DFT results

crystal	symmetry	case	functional	remark	volume [Å³/atom]	observed
AgLaNb2O7	I-4m2	-	SevenNet-l3i5 (machine-learned potential)	-	15	AgLaNb2O7 (I41/acd): volume 14.63 Å³/atom (diffraction)
iron(II) chloride	C2/m	-	rev-vdW-DF2	not the ground state	21	FeCl2 (R-3m): volume 21.91 Å³/atom (diffraction)
AlBNP	P3m1	-	DFT-PBEsol	-	11	-
MoRe	Pm-3m	at 16 GPa	PET-OMat-S (machine-learned potential)	-	15	-
W2MoReS8	P-6m2	-	GFN1-xTB (tight binding)	doubtful: it relaxed to a cell whose proportions differ from the given one's by over 8%	17	-
CuFeC2O6	R-3	biaxial ε_∥ = -0.75%, (0001) plane	DFT-PBE	-	10	-
Pb5CdS4Se2	Amm2	-	DFT (LDA)	-	25	-
MgZnSSe	P3m1	uniaxially strained by -0.8% along [0001]	DFT-PBEsol	-	22	-
GaAlSb2	R3m	-	PET-OMAD-S+D3(BJ) (machine-learned potential)	-	28	-
Mg3S2Se	P3m1	at 3 GPa	PET-OMat-S (machine-learned potential)	-	23	-
Cd2SeTe	P3m1	-	PET-MAD-S 1.6 (machine-learned potential)	-	32	-
Hf2Nb3CN4	Cm	-	DFT-PBEsol	-	11	-
Pt3PdGe2Si2	Pm	-	PET-MAD-S 1.6 (machine-learned potential)	-	16	-
NaGaO2	Pna21	-	PET-OMAD-S (machine-learned potential)	-	13	volume 13.12 Å³/atom (diffraction)
hafnium germanate	R-3m	-	CHGNet 0.3.0 (machine-learned potential)	-	10	HfGeO4 (I41/a): volume 10.34 Å³/atom (diffraction)
Sc2O3	R-3	-	rigid-ion Morse (force field)	-	12	Sc2O3 (Ia-3): volume 11.92 Å³/atom (diffraction)
Al2Ga2P3As	Pm	at 0.5 GPa	DFT-PBE	-	22	-
Ge3Si5	Amm2	uniaxially strained by -2.4% along [010]	DFT (LDA)	-	20	-
CsCl-type MnZn	-	biaxial ε_∥ = -0.8%, (001) plane	RPBE	-	14	unstrained MnZn (Pm-3m): volume 14.47 Å³/atom (diffraction)
Cd2ZnSeTe2	Imm2	+1% biaxial strain in the (100) plane	SevenNet-0 (machine-learned potential)	-	32	-
CrTiTaN3	P-3m1	-	PET-OMat-S (machine-learned potential)	-	10	-
Pt2GeSi	Pmma	+1% biaxial strain in the (001) plane	DFT-PBEsol	-	15	-
InBNP	P-6m2	at 1 GPa	PET-OMat-S+D3(BJ) (machine-learned potential)	-	16	-
cubic Rb3Bi	-	uniaxially strained by +0.75% along [111]	PBE+D3	-	47	-
Hf3ZrO8	Amm2	uniaxially strained by -1.6% along [100]	PET-OMat-S (machine-learned potential)	-	11	-
AlGaN2	P-6m2	-	PBE+D3(BJ)	-	15	-
NaCoP2O7	C2	-	PBE+U	-	11	-
4H-cadmium(II) iodide	-	-	PBE+D3(BJ)	-	35	CdI2 (P3m1): volume 35.45 Å³/atom (diffraction)
BaReO3	P6_3mc	-	DFT-PBEsol	-	15	-
cubic gallium antimonide	-	-	DFT-PBE	-	30	-
GeSiS2Se2	P1	P1 order with 67% unlike pairs	DFT (LDA)	-	23	-
cinnabar HgTe	P3121	-	DFT-PBEsol	-	30	HgTe (F-43m): volume 33.50 Å³/atom (diffraction)